Calculated properties

## CsN3 (P4/mmm)
SCAN results
computed direct gap Eg,dir: 4.276 eV

## Ti₂GeO₆ (P3̄1m), in the Ti₂SnO₆ lattice
revTPSS results
computed direct gap Eg,dir: 1.735 eV

## In₂Ga₂AlP₅ (I4̄m2), in the In₂Ga₂AlAs₅ lattice
HSE results
computed direct gap Eg,dir: 1.460 eV

## RbK₂LaCl₆ (R3), +1.5% [0001] uniaxial strain
HSE results
computed direct gap Eg,dir: 6.688 eV

## Rb₅ClI₄ (Immm)
HSE results
computed direct gap Eg,dir: 4.817 eV

## NaLuSb2O6 (R3), on the lattice of NaLuBi2O6
HSE results
computed direct gap Eg,dir: 2.694 eV

## Ga4AlN5 (I-4)
revTPSS results
computed direct gap Eg,dir: 2.099 eV
experiment: Al0.2Ga0.8N (alloy, wurtzite, P63mc): band gap = 3.88 eV (film, 295 K, optical transmission)

## InGaSSe (P3m1), under biaxial strain of +1.5% in the (0001) plane, other dimensions fixed
CAM-B3LYP results
computed direct gap Eg,dir: 3.587 eV